DFT results

Cs$_{3}$TaSe$_{4}$ in I-42m / DD-RSH-CAM / calculated energy band gap: 4.43 eV
LaCuSb$_{2}$O$_{7}$Cl in P4/mmm / DFT-r2SCAN / average volume per atom: 14.7 Å^3/atom
niobium metal (Nb) in Im-3m, +1.6% (110) biaxial strain / HISS+SOC / average volume per atom: 17.9 Å^3/atom; vs experiment: unstrained Nb (Im-3m): volume = 18.56 Å³/atom (diffraction)
ordered ZnS$_{0.75}$Te$_{0.125}$Se$_{0.125}$ in Pm / TASK / calculated energy band gap: 2.19 eV